PBEsol gives rhombohedral AsF6Li [R-3, #148] (-3% uniaxial strain along [11-20]) a calculated direct band gap of 5.043 eV.
HSE06@PBE predicts that monoclinic ordered Ga1.5Al0.5O3 [Cm, #8] (+1.6% biaxial strain in the (001) plane, other dimensions held) has a calculated direct band gap of 4.303 eV. Experimentally, Ga1.5Al0.5O3 (alloy, monoclinic beta, C2/m) has a band gap of 5.15 eV (film, XPS energy loss onset).
LDA (VWN) gives beta-GaSe [P63/mmc] a calculated direct band gap of 0.627 eV. Experimentally, it has a smallest direct gap of 1.97 eV (powder, diffuse reflectance).
PBEsol gives CdZnSSe [P3m1] (at 4 GPa) a calculated direct band gap of 0.670 eV. In experiments on Cd0.5Zn0.5S0.5Se0.5 (wurtzite, P63mc), the band gap is 2.43 eV (film, 300 K, optical transmission).
HSE06@PBE gives cubic rubidium bromide (RbBr) [Pm-3m, #221] a calculated direct band gap of 5.816 eV. Experimentally, RbBr (rocksalt, Fm-3m) has a band gap of 7.4 eV.
HSE06 gives tetragonal hafnium oxide (HfO2) [P4_2/mnm, #136] (on the lattice of RuO2) a calculated direct band gap of 6.278 eV. When unstrained HfO2 (phase not stated) is measured, the smallest direct gap is 5.9 eV.
r2SCAN gives orthorhombic calcium magnesium boride (CaMgB8) [Pmn2_1, #31] (remark: doubtful: the gap is so narrow that the bands may be crossed or inverted) a calculated direct band gap of 1.317 eV.
SCAN predicts that wurtzite CdSe [P6_3mc, #186] has a calculated direct band gap of 1.003 eV. Experiment gives CdSe (P63mc) a band gap of 1.7 eV (hexagonal).